DFT results

We ran PET-OMAD-S (machine-learned potential) on In2TeS [R-3m] (at 1 GPa) and found that its volume is 24.9 Å^3/atom.
We ran GGA-PBEsol on Pb₂HfTiO₆ [Pmm2] (-1% biaxial strain in the (001) plane) and found that its volume is 13.4 Å^3/atom.
We ran PBE+D3 on NaLaPI [P4/mmm] and found that its shear modulus (VRH average) is 27.40 GPa, its VRH Young's modulus is 68.84 GPa, its single-crystal elastic constant C11 is 99.78 GPa, its single-crystal elastic constant C12 is 49.34 GPa, its single-crystal elastic constant C13 is 11.12 GPa and its single-crystal elastic constant C33 is 89.30 GPa.
When WC-type TaAs is calculated with PET-MAD-S 1.6 (machine-learned potential), the volume is 17.3 Å^3/atom.
We ran r²SCAN on Sn₃SeTe₂ [P-3m1] (-0.75% biaxial strain in the (0001) plane) and found that its strain energy per atom is 0.863 meV atom⁻¹ and its mean biaxial stress (tension positive) is -0.584 GPa.
When AuVC2O6 [R-3] is calculated with WC (remark: doubtful: it includes the strain energy of another functional's geometry), the heat of formation is -1.23 eV per atom.
When Ba₃Ti₃O₈ [C2/m] is calculated with PET-OMat-S (machine-learned potential), the volume is 14.4 Å^3/atom.
When Ga₂AlPAs₂ [P3m1] is calculated with r²SCAN, the conduction-band effective mass is 0.10 m₀.
When SiO₂ [Fd-3m] (+2.4% uniaxial strain along [001]) is calculated with B3LYP, the calculated direct band gap is 7.287 eV. As measured, unstrained SiO2 (P42/mnm) has an optical gap of 8.75 eV (single crystal, 290 K, optical absorption threshold).
When MgPbSSe [R3m] is calculated with PET-OMAD-S (machine-learned potential), the single-crystal elastic constant C44 is 39.34 GPa, the Poisson's ratio (Voigt–Reuss–Hill average) is 0.276, the polycrystalline longitudinal sound velocity is 4.003 km s⁻¹, the transverse wave speed cT in a polycrystalline solid is 2.227 km s⁻¹ and the Debye temperature from elastic wave velocities is 260.3 K.
When TaMo₃S₆Se₂ [Pm] (+1% biaxial strain in the (001) plane) is calculated with PBE+D3(BJ), the strain energy per atom is 2.876 meV atom⁻¹ and the mean biaxial stress (tension positive) is 2.450 GPa.
We ran SevenNet-0 (machine-learned potential) on Ba₃TaSn₂O₉ [P4/mmm] and found that its volume is 14.8 Å^3/atom.
When tiemannite (HgSe) (+1.2% biaxial strain in the (111) plane) is calculated with Stillinger-Weber (force field), the volume is 28.5 Å^3/atom. In the lab, unstrained HgSe (F-43m) shows a volume of 27.98 Å³/atom (diffraction).
When NiFBr [R3m] is calculated with DFT-LDA, the heat of formation is -1.01 eV per atom.
We ran MACE-MPA-0+D3(BJ) (machine-learned potential) on CuGaBr₄ [P2/m] and found that its heat of formation is -0.81 eV per atom.
We ran PET-OMAD-S (machine-learned potential) on RbCuTiN₂ [P-4m2] (+1.5% uniaxial strain along [001]) and found that its volume is 16.5 Å^3/atom.